With LAK, we obtain for rutile tin dioxide (space group P4₂/mnm, tetragonal) (biaxially strained by +2.4% in the (001) plane) a mean atomic volume of 13 A^3/atom. Measurements on unstrained SnO2 (P42/mnm) find a volume of 11.91 Å³/atom (diffraction).
With GGA-PBEsol, we obtain for CsRbZrI₆ (space group F4̄3m, cubic) an E_f of -1.4 eV atom⁻¹.
With GGA-PBEsol, we obtain for AgAl (space group P6̄m2, hexagonal) (+2.4% uniaxial strain parallel to [0001]) a ⟨vF⟩ of 9.653 10⁵ m/s and a uniaxial stress (tension positive) of 2.836 GPa.
With r²SCAN, we obtain for ordered Ta₀.₅Nb₂.₅CN₂ (space group C2/m, monoclinic) (+1.6% (010) biaxial strain, out-of-plane dimension fixed) a calculated band gap of 0.0 eV.